At the r²SCAN+rVV10 level, the (001) surface plane of C4N4Te (P2_12_12_1) shows a surface formation energy of 0.15 J/m2.

At the r²SCAN+U level, Ni2SnO4 (Fd-3m) shows a net magnetization of 0.00 μ_B/atom.

According to r2SCAN meta-GGA, Fe2GaSi (Fm-3m) has a mean atomic volume of 11.0 Å3/atom.

At the rev-vdW-DF2 level, Li3YBi2 (P-3m1) shows a ΔHf of -0.72 eV atom⁻¹.

According to r2SCAN meta-GGA, YCo2Ga3 (P6/mmm) has a ΔHf of -0.41 eV atom⁻¹.

According to r²SCAN+rVV10, ZnPdSeO6 (P-31c) has a modulus of rigidity (G) of 74.8 GPa and a tensile modulus of 195 GPa.

At the r²SCAN+rVV10 level, Mg2SeS (R-3m) shows a mean atomic volume of 18.9 Å3/atom.

At the r2SCAN meta-GGA level, Ba2Ru3O10 (C2/m) shows a largest site-resolved magnetic moment of 1.12 Bohr magnetons, a μ_0M_s of 0.01 T and an abs(P(EF)) of 4 %.

At the r2SCAN meta-GGA level, the (021) surface of LaSnBi (Cmcm) shows a surface formation energy of 0.73 J/m2.

At the DFT (PBEsol) level, GdZnGaGe2 (P3m1) shows a mean atomic volume of 20.2 Å3/atom.

According to r2SCAN meta-GGA, Ca5Re2N6 (C2/c) has a mean atomic volume of 15.6 Å3/atom.

According to r²SCAN+rVV10, LiSrB3S6 (Cc) has a net magnetization of 0.00 μ_B/atom.

According to r²SCAN+rVV10, RbAlBr6 (P1) has a modulus of rigidity (G) of 4 GPa and a tensile modulus of 11 GPa.

According to the RPA on the bulk modulus (on r²SCAN's orbitals), HgGa4P4Se (R3m) has a B0 (RPA) of 82.2 GPa.

At the r²SCAN+U level, Na3MoO4 (Pmn2_1) shows a mean atomic volume of 15.5 Å3/atom.

At the AFQMC on cohesion (with the RPA's size correction) level, BaSb2O6 (P-31m) shows an atomisation energy per atom calculated with AFQMC of 4.72 eV atom⁻¹ and a ratio of the correlation contribution to the total cohesive energy of 48 %.

At the r2SCAN meta-GGA level, DyNiAl (P-62m) (remark: 4f moments left out) shows a net magnetization of 0.00 μ_B/atom. In the lab, it shows a saturation moment per atom of 2 μB (Fe2P type, polycrystal, 4 K, vibrating sample magnetometer).

At the G0W0 with spin-orbit coupling level, Pb4TiO6 (Cc) shows a calculated bandgap energy of 3.32 eV.

At the r2SCAN meta-GGA level, MgSi7P10 (P1) shows a density of 2.34 g cm⁻³, a formation energy with respect to competing phases of 61 meV/atom and a crystal binding energy relative to isolated atoms of 3.98 eV atom⁻¹.

According to r²SCAN+rVV10, CuFe2GaTe4 (I-42m) has a largest site-resolved magnetic moment of 3.23 Bohr magnetons, a μ_0M_s of 0.00 T and a FM stabilisation energy against the most favourable competing order of -187 meV per magnetic atom.

According to r²SCAN+rVV10, the (001) surface plane of LiCaAs (Pnma) has a surface formation energy of 1.00 J/m2.

According to r²SCAN+U, CoPt3O6 (Cmmm) has a largest site-resolved magnetic moment of 2.66 Bohr magnetons, a μ_0M_s of 0.00 T and a FM stabilisation energy against the most favourable competing order of -4 meV per magnetic atom.

At the derived from diffusion Monte Carlo on cohesion (with LDA's fixed nodes) and from the RPA on formation and cohesion (on r²SCAN's orbitals) level, SbB3O6 (C2) shows a RPA underestimation of the cohesive energy of 0.34 eV atom⁻¹.

According to r2SCAN meta-GGA, FeSb2 (Pnnm) has a mean atomic volume of 21.1 Å3/atom. In experiments on it, the volume is 20.32 Å³/atom (diffraction).